DFT results

Calculations on orthorhombic Fe2CoPd3Ni2 (Amm2) with PET-OMat-S (machine-learned potential) yield a formation energy of 0.0 eV per atom.
Calculations on rhombohedral Ti2Nb2VN5 (R3m) (+1.5% biaxial strain in the (0001) plane) with MACE-MPA-0 (machine-learned potential) yield a volume of 10 Å³ per atom.
With HSE06@PBE, we obtain for WSe3 (P4/ncc) (-1.5% biaxial strain in the (001) plane, other dimensions held) a calculated smallest direct gap of 0.740 eV.
With DFT (PBEsol), we obtain for antifluorite Mg2Sn (Fm-3m) (at 0.5 GPa) a density of states within about 0.2 eV of the Fermi level of 0.078 states/eV per atom.
With DFT (PBE), we obtain for rutile-type ZrO2 (P42/mnm) a density of 5.222 g/cm³, a mean distance to the nearest neighbour of 2.115 Å, a lattice constant a of 4.900 Å, a lattice constant c of 3.264 Å and a mean distance from the Zr site to its 6 nearest neighbours of 2.117 Å. As measured, ZrO2 (phase not stated) has a density of 5.9 g/cm³.
With PBE+D3(BJ), we obtain for Hf4S6TeSe (Pm) a volume of 24 Å³ per atom.
Calculations on WMoSe4 (P-6m2) (-1.6% biaxial strain in the (0001) plane) with GFN1-xTB (tight binding) yield a volume of 19 Å³ per atom.
With DFT (r2SCAN), we obtain for cubic RbPbI3 (Pm-3m) a formation energy of -1.2 eV per atom.
Calculations on half-Heusler TiNiSi (-0.8% uniaxial strain along [111]) with PET-MAD-S 1.6 (machine-learned potential) yield an energy relative to the unstrained cell of 0.849 meV/atom and a uniaxial stress, positive in tension of -2.325 GPa.
With DFT (PBE), we obtain for orthorhombic ordered Nb0.5Ta0.5Si0.5Ge0.5 (Pmm2) (at 16 GPa) a lattice constant a of 3.170 Å, a lattice constant b of 8.026 Å, a lattice constant c of 4.810 Å, a density of 10.16 g/cm³, a mean distance to the nearest neighbour of 2.636 Å and a mean distance from the Nb site to its 12 nearest neighbours of 2.810 Å.
With MACE-MPA-0 (machine-learned potential), we obtain for orthorhombic Si2P2O (Cmc21) a volume of 19 Å³ per atom.
With PET-OMat-S (machine-learned potential), we obtain for orthorhombic ordered PbS0.5Se0.25Te0.25 (Cmmm) (-2% uniaxial strain along [010]) a volume of 30 Å³ per atom.
With hybrid DFT (HSE06), we obtain for GaAl3N4 (P-43m) (at 4 GPa) a calculated band gap of 4.7 eV. In the lab, Al0.75Ga0.25N (alloy, wurtzite, P63mc) shows a band gap of 5.25 eV (film, 300 K, deep-UV photoluminescence).
Calculations on tetragonal ordered Mg0.75Zn0.25O (P4/mmm) with LAK yield a calculated smallest direct gap of 4.538 eV.
Calculations on Co2PtNi (P4/mmm) with DFT (PBEsol) yield an elastic constant C12 of 200.1 GPa, an elastic constant C13 of 181.1 GPa, an elastic constant C33 of 351.4 GPa, an elastic constant C44 of 158.6 GPa, a largest spin moment on one atom of 1.778 μB and a Poisson's ratio (Hill average) of 0.283.
Calculations on MgO (at 3 GPa) with DFT (r2SCAN) yield a volume of 9 Å³ per atom. In the lab, MgO (Fm-3m) at ambient pressure shows a volume of 9.35 Å³/atom (300 K, diffraction).
Calculations on tetragonal Y3Sn6N11 (P4bm) with PET-OMAD-S (machine-learned potential) yield a lowest optical phonon at the zone centre (negative if imaginary) of -233.0 cm⁻¹.
Calculations on cubic GaBi (Pm-3m) with DFT-LDA yield a calculated band gap of 0.0 eV.
With DFT (PBEsol), we obtain for a sheet of WMo2S4TeSe a lattice constant a of 3.225 Å, a lattice constant b of 16.62 Å, a mean distance to the nearest neighbour of 2.435 Å, a height between the outermost atoms of 3.700 Å, a shortest distance from Mo to its first shell of neighbours of 2.377 Å and a longest distance from Mo to its first shell of neighbours of 2.706 Å.
With RPBE, we obtain for L12 PdPt3 a volume of 16 Å³ per atom.
Calculations on tetragonal Ge3HfTi2O9 (P4mm) with RPBE yield a calculated smallest direct gap of 2.448 eV.
Calculations on cubic LuCu2Tl (Fm-3m) with PET-OMAD-S (machine-learned potential) yield a bulk modulus of 90 GPa.
Calculations on tetragonal LiAu2Sb2 (I4/mmm) with DFT (PBE) yield a density of 8.328 g/cm³, a mean distance to the nearest neighbour of 2.952 Å, a lattice constant a of 4.625 Å, a lattice constant c of 12.01 Å and a mean distance from the Sb site to its first shell of neighbours of 2.799 Å.
With rev-vdW-DF2, we obtain for trigonal ZrTaNb2N4 (P3m1) a density of states within about 0.2 eV of the Fermi level of 0.266 states/eV per atom.